Computed values

DFT (PBE) gives a neutral C vacancy in Ge4SiC [P3m1] (24-atom cell, from the pure elements) an energy of formation of -1.18 eV.
DFT (PBE) gives a 2D sheet of ordered MoSe0.5S1.5 (remark: doubtful: it includes the strain energy of another functional's geometry) a mixing enthalpy ΔH_mix with respect to MoS2 and MoSe2 in the same 2D structure of 1.706 meV/atom.
DFT (PBEsol) gives the (100) surface of perovskite BaZrS3 [Pnma] (3.5 Å film) a computed electronic band gap of 0.64 eV. As measured, bulk BaZrS3 (perovskite, Pnma) has a band gap of 1.73 eV (direct, UV-Vis and photoluminescence).
DFT (PBE) gives a neutral indium-on-aluminum antisite (InAl) in In2GaAlAs4 [Pmm2, No. 25] (32-atom cell, μi = μi(pure element)) an energy of formation of 0.46 eV.
MS2 predicts that the (100) rutile-type silica surface (6.4-Å-thick slab) has an ionisation energy of 8.98 eV. Measurements on SiO2 (amorphous) find an ionisation energy of 9.4 eV.
DFT (PBEsol) gives the (010) surface of Ca4CTeI2 [C2/m] (4.2 Å film) an ionisation energy of 3.03 eV.
HSE06 hybrid DFT predicts that vanadium at the molybdenum position in ordered W0.5Mo0.5O3 [P4cc, No. 103] (1 of 4 replaced) (remark: doubtful: the moment doesn't fit the electron count, so bands are partly filled on this k-mesh) has a computed largest energy gap near the Fermi level of 0.756 eV, a computed highest occupied to lowest unoccupied eigenvalue gap of 0.000 eV, a net μ_spin per cell of 0.500 Bohr magnetons and a maximum atom-resolved spin moment of 0.097 Bohr magnetons.
DFT-LDA predicts that a 2D sheet of boron phosphide [P-6m2, No. 187] (1L nanosheet) has a CBM depth below vacuum of 4.61 eV.
MACE-MPA-0 (machine-learned potential) predicts that the (010) surface of BeNi3Al2 [Cmmm] (18.0 Å film) has a surface energy per unit area of 1.54 J/m².
PBE0@PBE gives CdZnSeTe [R3m, No. 160] a computed largest energy gap near the Fermi level of 2.254 eV and a computed highest occupied to lowest unoccupied eigenvalue gap of 2.254 eV.
DFT (PBE) predicts that nitrogen at the oxygen position (NO) (4-fold site) in ordered Sn0.5Si0.5O2 [Cmmm, No. 65] (12.5% N doping, +3% biaxial strain in the (010) plane ({110} in the parent tetragonal cell)) has a net μ_spin per cell of 1 Bohr magnetons and a maximum atom-resolved spin moment of 0.592 Bohr magnetons.
DFT (PBEsol) predicts that Ge3C [R3m] has a min. optical phonon freq. at Γ (imag. as negative) of 76.30 cm-1.
SevenNet-0 (machine-learned potential) predicts that the neutral arsenic vacancy (VAs) (site 1 of 5) in ordered In0.4Al0.6As [Cm, No. 8] (30-atom cell, μi = μi(pure element)) has an energy of formation of 3.39 eV.
PBE+D3(BJ) gives the neutral gallium vacancy (VGa) (site 2 of 2) in γ-gallium selenide [R3m, No. 160] (calculated in a cell of 28 atoms) a computed largest energy gap near the Fermi level of 0.631 eV and a computed highest occupied to lowest unoccupied eigenvalue gap of 0.000 eV. Experimentally, undoped GaSe (R3m) has a band gap of 2.0 eV.
DFT (PBE) gives the (10-10) trigonal platinum dibismuthide surface [P31m, No. 157] (5.8-Å-thick slab) a surface energy per unit area of 0.63 J/m².
DFT (PBEsol) predicts that NiSi2P3 [Imm2] has a density of electronic states g(E) within roughly 0.2 eV on either side of the Fermi level of 0.234 states/eV per atom.